First-principles data

Calculations on tetragonal TlNbO3 in P4mm with r2SCAN+rVV10 yield an incompressibility of 59 GPa.
Calculations on tetragonal HfZrSe in P4/nmm with DFT-r2SCAN yield a volumetric mass density of 9.19 g cm⁻³, a formation energy with respect to competing phases of 159 meV atom⁻¹, a cohesive energy Ec of 5.76 eV atom⁻¹ and a density of states at the Fermi level of 0.49 per eV per atom.
Calculations on orthorhombic Zn3Sb2As2O6F6 in Fmm2 with G0W0 with spin-orbit coupling yield a computed energy gap of 6.08 eV.
With DFT-r2SCAN, we obtain for cubic PaGe in Fm-3m a modulus of rigidity (G) of 55 GPa and an elastic modulus of 141 GPa.
Calculations on orthorhombic K6Sn2SiS9 in Pnma with DFT-r2SCAN yield a V/N of 27.8 Å³/atom.
Calculations on trigonal RbNaTl2V2O7 in P3 with DFT-r2SCAN yield a volumetric mass density of 5.45 g cm⁻³, a formation energy with respect to competing phases of 9 meV atom⁻¹ and a cohesive energy Ec of 4.85 eV atom⁻¹.
With DFT-r2SCAN, we obtain for TiTc2Si in Fm-3m a volumetric mass density of 8.22 g cm⁻³, a formation energy with respect to competing phases of 110 meV atom⁻¹, a cohesive energy Ec of 6.06 eV atom⁻¹ and a density of states at the Fermi level of 0.95 per eV per atom.
Calculations on Ga2TaSbO8 in P2/c with DFT-HSE06 yield a computed energy gap of 4.70 eV.
With DFT-r2SCAN, we obtain for an orthorhombic Na2SiO3(100) slab in Cmc2_1 an IP of 4.76 eV.
Calculations on hexagonal Lu2(CN2)3 in P6/mmm with DFT-r2SCAN yield a V/N of 16.7 Å³/atom. In experiments on Lu2(CN2)3 (R32), the volume is 15.16 Å³/atom (293 K, diffraction).
With DFT-r2SCAN, we obtain for rhombohedral Rb7TlTe4 in R-3m a computed energy gap of 2.26 eV.
Calculations on triclinic Sb3AsI12Br8Cl24 in P-1 with r2SCAN+D4 yield a magnetic moment of 0.00 μB per atom.
With DFT-HSE06, we obtain for orthorhombic LiGaZrSn2Ta2O13 in C222_1 a computed min. direct gap of 4.16 eV, a computed SOC-corrected band gap of 4.14 eV, a volumetric mass density of 7.22 g cm⁻³ and a formation energy with respect to competing phases of 63 meV atom⁻¹.
With DFT-r2SCAN, we obtain for rhombohedral Ti6Ta3Au4C6 in R3m a computed energy gap of 0.00 eV.
Calculations on fergusonite YNbO4 with DFT-r2SCAN yield a formation energy from the elements of -3.46 eV atom⁻¹.
Calculations on trigonal Cd3Si2Se6 in P-31c with r2SCAN+rVV10 yield a formation energy from the elements of -0.59 eV atom⁻¹.
With r2SCAN+U, we obtain for tetragonal TiVSbO6 in P4_2nm an incompressibility of 222 GPa.
Calculations on monoclinic Li6CdGe3Te2Se4S4 in Pc with DFT-HSE06 yield a computed energy gap of 2.85 eV.
Calculations on a neutral missing O atom in cubic BaSnO3 (O-rich) with DFT-r2SCAN yield a ΔEf of 4.41 eV.
With DFT-r2SCAN, we obtain for cubic Ca2C3 in Pa-3 a V/N of 16.6 Å³/atom.
Calculations on beta-Li3VO4 with derived from the study of a defect (r2SCAN, against HSE06's band edges), and from the study of self-trapping (r2SCAN, with the carrier's self-interaction removed) yield an energy to replace an electron hole with H⁺ of -1.40 eV.
Calculations on triclinic AlSi2B4O5N4(OH) in P-1 with G0W0 from r2SCAN yield a computed difference between the direct and fundamental G0W0 band gaps without excitonic effects of 0.70 eV.
With DFT-r2SCAN, we obtain for orthorhombic Mo3B in Cmcm a volumetric mass density of 9.43 g cm⁻³, a formation energy with respect to competing phases of 79 meV atom⁻¹, a cohesive energy Ec of 5.95 eV atom⁻¹ and a density of states at the Fermi level of 0.63 per eV per atom.
Calculations on Ca2ZnGaAsO3 in P4/nmm with DFT-HSE06 yield a computed energy gap of 1.32 eV.
With DFT-HSE06, we obtain for NdZnAsO in R-3m a volumetric mass density of 6.62 g cm⁻³ and a formation energy with respect to competing phases of 10 meV atom⁻¹.
Calculations on orthorhombic Mo3Ge2Si4 in Fmmm with DFT-r2SCAN yield a volumetric mass density of 7.23 g cm⁻³, a formation energy with respect to competing phases of 43 meV atom⁻¹, a cohesive energy Ec of 5.14 eV atom⁻¹ and a density of states at the Fermi level of 0.07 per eV per atom.
Calculations on Sr3Ga3Ge2TaO14 in P321 with G0W0 with spin-orbit coupling yield a computed energy gap of 6.12 eV.
Calculations on tetragonal ThRh2Ge2 in I4/mmm with DFT-HSE06 yield a magnetic moment of 0.00 μB per atom.
With DD-r2SCANH with spin-orbit coupling, we obtain for triclinic Be8Sn5Se10Cl16 in P-1 a computed energy gap of 2.19 eV.
Calculations on Ga on Ge's site in BeGeN2 in I-42d with the study of a defect (r2SCAN, against HSE06's band edges, with one trapped carrier's self-interaction removed) yield a formation energy of the defect with the Fermi level at mid-gap, under growth conditions that favour it of 0.62 eV.
Calculations on VZn3Ga3 in R-3m with DFT-r2SCAN yield a formation energy from the elements of -0.13 eV atom⁻¹.
With r2SCAN+U, we obtain for hexagonal NiTeO3 in P6_3 a magnetic moment of 0.00 μB per atom.